DFT results

Formula & Space group & System & Method & Remark & Result & measured \\
\hline
hexagonal niobium tungsten sulfide NbWS$_4$ & P$\bar{6}$m2 & - & PBE+D3(BJ) & - & a-axis lattice constant 3.223 Å; c 11.99 Å & - \\
monoclinic lithium copper oxide LiCuO$_2$(100) surface & C2/m & 7.5 Å film & HSEsol & doubtful: the step to a band edge, which was taken from another method's bands, may not hold here & electron affinity 5.5 eV & - \\
MnZn4Se5 & R3m & Br substituting for Se (site 1 of 5), 6.67% Br & DFT-PBE & - & total magnetization of the cell 14 μB; maximum spin magnetic moment on a single atom 4.052 μB & - \\
niobium selenide NbSe$_2$ & - & 2D sheet & WC & - & work function Φ 5.6 eV & - \\
orthorhombic titanium molybdenum cobalt silicide TiMoCo$_2$Si$_2$(100) surface & Pmn2$_1$ & 7.2 Å film & DFT (r2SCAN) & - & work function Φ 4.6 eV & - \\
orthorhombic Ru-Pt compound Ru$_3$Pt & Imm2 & - & DFT-PBE & - & computed E$_{gap}$ 0.0 eV & - \\
Co2NiSi6 & Immm & (001) surface, 11.2 Å film & DFT-PBE & - & density of states within about 0.2 eV of the Fermi energy 0.448 states/eV per atom & - \\
In3Ga2 & I4/mmm & (100) surface, 6.9 Å film & PET-OMat-S (machine-learned potential) & - & surface energy γ 0.4 J/m² & - \\
HgZnS2 & P3m1 & (11-20) surface, 3.9 Å film & AM05 & doubtful: it includes the strain energy of another functional's geometry & surface energy γ 0.2 J/m² & - \\
hexagonal Th-Rh compound ThRh$_2$ & P6$_3$/mmc & - & DFT-PBEsol & - & volume per atom 18 Å³ per atom & volume = 18.09 Å³/atom (diffraction) \\
Ag & - & slab cut parallel to the (0001) plane, about 7 Å thick, with Ni for the outermost Ag & DFT-PBE & - & work function Φ 4.7 eV & - \\
rhombohedral In$_2$Ga$_2$As$_3$Sb(11$\bar{2}$0) surface & R3m & 4.2 Å film & PET-MAD-S 1.6 (machine-learned potential) & - & surface energy γ 0.5 J/m² & - \\
ScGaAlN3 & P3m1 & (11-20) surface, 4.6 Å film & DFT-PBEsol & - & electron affinity 3.7 eV & - \\
tetragonal lead zirconium titanium oxide Pb$_3$ZrTi$_2$O$_9$ & P4mm & - & PBE+U & - & computed widest band gap in the vicinity of the Fermi level 2.249 eV; computed HOMO-LUMO gap 2.249 eV & - \\
rhombohedral tantalum niobium carbide TaNbC$_2$ & R$\bar{3}$m & neutral C vacancy (V$_{C}$), 28-atom cell, from the pure elements & DFT-PBEsol & - & formation enthalpy 0.3 eV & - \\
tetragonal LiOH & P4/nmm & neutral Li vacancy (V$_{Li}$), 48-atom cell & r2SCAN+D3(BJ) & - & average outward breathing displacement of the defect's nearest neighbours 0.152 Å; largest displacement of a host atom 0.376 Å & - \\
A15 Nb$_3$Al & Pm$\bar{3}$n & W on the Nb site (W$_{Nb}$), 1 in 24 & DFT-PBEsol & - & substitution energy E$_{sub}$ 0.3 eV & - \\
WMoS2Se2 & P3m1 & - & rev-vdW-DF2 & - & a-axis lattice constant 3.234 Å; c 12.73 Å & - \\
Ba3SrIn2Ta2O12 & I4mm & - & DFT-PBE & - & ΔH$_f$ -2.6 eV per atom & - \\
B2NP & R3m & (11-20) surface, 4.4 Å film & DFT-PBE & - & average distance from each atom to its closest neighbor 1.617 Å; geometric slab thickness excluding atomic radii 3.624 Å; minimum atomic pair distance r$_{min}$ 1.448 Å & - \\
δ-TaNi$_3$(100) surface & - & 6.4 Å film & optB88-vdW & - & density of states within about 0.2 eV of the Fermi energy 0.455 states/eV per atom & - \\
hexagonal titanium chromium molybdenum nitride Ti$_3$CrMo$_2$N$_6$ & P$\bar{6}$ & - & RPBE & - & density of states within about 0.4 eV of the Fermi energy 0.297 states/eV per atom; spin polarisation in the vicinity of the Fermi level 25.11 %; maximum spin magnetic moment on a single atom 0.533 μB & - \\
trigonal magnesium zinc oxide MgZn$_2$O$_3$ & P3m1 & Al on the Zn site (Al$_{Zn}$) (site 4 of 4), 1 in 12 & PET-OMat-S (machine-learned potential) & - & substitution energy E$_{sub}$ -2.5 eV & - \\
bcc K(110) surface & - & 18.7 Å film & DFT-PBE & - & work function Φ 2.4 eV & work function = 2.39 eV (single crystal, (110) face) \\